DFT results

revPBE gives chalcopyrite AgGaS2 (space group I-42d, #122) a calculated smallest direct gap of 1.014 eV. In the lab, it shows a band gap of 2.7 eV.
SCAN gives hexagonal close-packed Zn (at 5 GPa) a density of states within about 0.2 eV of the Fermi level of 0.171 states/eV per atom.
DFT-LDA predicts that RuCoSi4 (space group R-3m, #166) has a formation energy of -0.46 eV/atom.
PBE+D3(BJ) predicts that CdSnP2 (space group P3m1, #156) (+1.5% uniaxial strain along [11-20]) has a density of states within about 0.2 eV of the Fermi level of 0.144 states/eV per atom.
DFT (PBE) gives PtPd2Ni3Si3 (space group Amm2, #38) (-0.8% biaxial strain in the (010) plane) a longest distance from Si to its first shell of neighbours of 2.571 Å and a strain normal to the (010) plane of 1.008 %.
DFT (PBEsol) predicts that cubic Laves phase Au2Pb (-2% biaxial strain in the (001) plane) has a mean in-plane stress, positive in tension of -2.189 GPa.
DFT (PBEsol) gives Y2ZrNb (space group Pmm2, #25) a density of 6.181 g/cm³, a mean distance to the nearest neighbour of 3.068 Å, a lattice constant a of 3.248 Å, a lattice constant b of 5.128 Å, a lattice constant c of 5.838 Å and a mean distance from the Zr site to its 12 nearest neighbours of 3.244 Å.
DFT (r2SCAN) predicts that ScGaO3 (space group R-3, #148) has a calculated smallest direct gap of 4.974 eV.
SCAN gives Li2PbIn (space group P4/mmm, #123) a calculated band gap of 0.00 eV.
DFT (PBE) predicts that MgZrO3 (space group R3c, #161) (remark: doubtful) has a volume of 11.8 Å³/atom.
revPBE+D3 gives In2S3 (space group R-3c, #167) a volume of 22.4 Å³/atom. Experiment gives it a volume of 21.83 Å³/atom (diffraction).
rSCAN predicts that LiPbTiH6 (space group P4/nmm) has a magnetic moment of 0.11 μB/atom.